Task: estimate the DFT-r2SCAN result for rhombohedral Al13Ni3 (R3c).
Answer: atomic volume 14.7 Å3/atom

Task: estimate the DFT-r2SCAN result for CdSe (Fm-3m).
Answer: density 6.92 g cm⁻³, formation energy ΔEcp relative to the most competing phases 104 meV/atom and crystal binding energy relative to isolated atoms 2.46 eV atom⁻¹
When CdSe (P63mc) is measured, the cohesive energy is 484 kJ/mol (heats of formation). When CdSe (hexagonal, P63mc) is measured, the density is 5684 kg/m³ (single crystal, 298 K).

Task: estimate the DFT-r2SCAN result for the (112) face of tetragonal SnPd5Si (P4/mmm).
Answer: E_surf 1.46 J m-2

Task: estimate the DFT-r2SCAN result for monoclinic Mo11Ta5 (Pm).
Answer: density 12.50 g cm⁻³, formation energy ΔEcp relative to the most competing phases 48 meV/atom, crystal binding energy relative to isolated atoms 6.48 eV atom⁻¹ and density of states at the Fermi energy 0.44 per eV per atom

Q: What does r2SCAN+rVV10 give for PbLa4Se3 (I4/mmm)?
A: The bulk modulus is 66 GPa.

Q: What does DFT-r2SCAN give for an O interstitial defect in rhombohedral TaHfC2 (R-3m)?
A: The interstitial oxygen binding energy is -0.99 eV, the ΔV on adding one O atom is 10.4 Å^3 and the total magnetic moment of the cell with one extra O atom relative to the pristine cell is 0.00 μB.

Task: estimate the DFT-r2SCAN result for the (001) face of monoclinic Al8In7Zn8BiO32 (C2/m).
Answer: E_surf 1.23 J m-2

Q: What does r2SCAN+rVV10 give for tetragonal HfRb4Se4 (P42/nmc)?
A: The formation energy from the elements is -1.50 eV atom⁻¹.

Q: What does DFT-r2SCAN give for the (011) face of monoclinic Y4BaSi5O17 (P21/m)?
A: The E_surf is 1.32 J m-2.

Task: estimate the DFT-r2SCAN result for the (0001) face of rhombohedral IrIn6O12 (R-3).
Answer: H2O adsorption energy at a metal or metalloid cation site -0.84 eV, NH3 adsorption energy at a metal or metalloid cation site -0.91 eV and adsorption energy difference (H2O minus NH3) at a metal or metalloid cation site 0.07 eV

Task: estimate the DFT-HSE06 result for orthorhombic TiGa2O5 (Pnnm).
Answer: calculated minimum direct band gap 5.29 eV

Q: What does a hydrogen-like model (on r2SCAN's band mass) give for a Cu interstitial defect in orthorhombic SnZnAsP (I212121) (remark: a hydrogen-like estimate)?
A: The defect donor level below the conduction band edge is 0.01 eV and the depth ΔE of the deepest defect level from the closer of Ec and Ev is 0.01 eV.

Q: What does HSE06 with spin-orbit coupling where it matters, averaged at 300 K, over all directions give for tetragonal AlZn2AgS4 (I-42m)?
A: The direction-averaged hole mass from HSE06 is 1.47 m₀.

Task: estimate the DFT-r2SCAN result for orthorhombic Cr2Nb2C3 (Cmcm).
Answer: rigidity modulus 123 GPa and Young's modulus of elasticity 311 GPa

Task: estimate the DFT-r2SCAN result for the (10-10) face of hexagonal ordered Zr0.5Ti0.5As (P63mc).
Answer: E_surf 1.16 J m-2

Q: What does r2SCAN+rVV10 give for monoclinic ErSb24As7S48 (Cm)?
A: The bulk modulus is 27 GPa.

Q: What does r2SCAN+rVV10 give for a neutral vacant Se site in orthorhombic CdYCsSe3 (Cmcm) (μ_Se at the Se-rich limit)?
A: The formation energy is 2.83 eV.

Task: estimate the band alignment in G0W0 (on r2SCAN's bands) result for the (100) surface of Pb3Ti2O7 (I4/mmm) (atoms: as cut, against: Si).
Answer: E_vac − E_VBM at the G0W0 level 5.40 eV, G0W0 electron affinity 2.57 eV, G0W0 conduction band offset relative to silicon 2.05 eV, G0W0 valence band offset (hole barrier from silicon) -0.53 eV and G₀W₀ limiting barrier height for carriers from silicon -0.53 eV

Task: estimate the DFT-PBEsol result for orthorhombic Pt2Ca3Ge3 (Cmcm).
Answer: bulk modulus 77 GPa

Q: What does r2SCAN+rVV10 give for triclinic Ba3Sb2S7 (P1)?
A: The net spin moment is 0.00 μB/atom.

Q: What does DFT-r2SCAN give for orthorhombic Ba5Si2N6 (P212121)?
A: The density is 5.60 g cm⁻³, the formation energy ΔEcp relative to the most competing phases is 1 meV/atom and the crystal binding energy relative to isolated atoms is 4.80 eV atom⁻¹.

Task: estimate the DFT-r2SCAN result for the (30-31) face of hexagonal Au3La (P63/mmc).
Answer: E_surf 0.80 J m-2

Task: estimate the DFT-r2SCAN result for Heusler GaPd2Sc.
Answer: atomic volume 15.9 Å3/atom
When it is measured, the volume is 15.97 Å³/atom (diffraction).

Q: What does DFT-r2SCAN give for tetragonal Fe2Mn13 (P-421m)?
A: The weighted surface energy of the Wulff shape is 1.805 J m-2, the area fraction of the dominant facet family in the Wulff shape is 26 %, the flatness of the Wulff polyhedron is 1.05, the crystal elongation from the Wulff construction is 1, the sphericity (Wulff construction) is 0.97 and the ΔEf (5 nm particle) is 0.262 eV atom⁻¹.

Task: estimate the DFT-r2SCAN result for U2Os3Al (R-3m).
Answer: atomic volume 17.3 Å3/atom

Q: What does DFT-r2SCAN give for monoclinic Mn8Sr8LiNa7H48 (Cm)?
A: The density is 2.80 g cm⁻³, the formation energy ΔEcp relative to the most competing phases is 2 meV/atom and the crystal binding energy relative to isolated atoms is 2.59 eV atom⁻¹.

Task: estimate the DFT-r2SCAN result for monoclinic BiRhSr (P21/c).
Answer: transport spin polarization (negative if minority spins dominate) 0.00 %, ωp,min over all directions 1.47 eV, plasma frequency maximized over polarization directions 2.27 eV, product of bulk resistivity and electron mean free path 54.7 10⁻¹⁶ Ω m², ρλ along the best axis 40.6 10⁻¹⁶ Ω m² and resistivity–mean free path product along the least favorable axis 92.3 10⁻¹⁶ Ω m²

Task: estimate the r2SCAN+rVV10 result for monoclinic CrPSe4 (C2/m).
Answer: largest site-resolved magnetic moment 2.87 μB, saturation magnetization 0.00 T and lowest energy among non-FM spin configurations, referenced to FM -2 meV per magnetic atom

Q: What does DFT-r2SCAN give for spinel cobalt orthotitanate (Fd-3m)?
A: The formation energy from the elements is -2.06 eV atom⁻¹.
In the lab, it shows a formation enthalpy of -1447 kJ/mol (298 K).

Task: estimate the DFT-PBEsol result for tetragonal Ta8Ti (I4/mmm).
Answer: net spin moment 0.00 μB/atom

Task: estimate the DFT-r2SCAN result for hexagonal Zr3AsTe3 (P63/m).
Answer: density 5.94 g cm⁻³, formation energy ΔEcp relative to the most competing phases 5 meV/atom, crystal binding energy relative to isolated atoms 4.97 eV atom⁻¹ and density of states at the Fermi energy 0.54 per eV per atom

Q: What does r2SCAN+rVV10 give for monoclinic VNi2Te3 (P21/m)?
A: The atomic volume is 22.0 Å3/atom.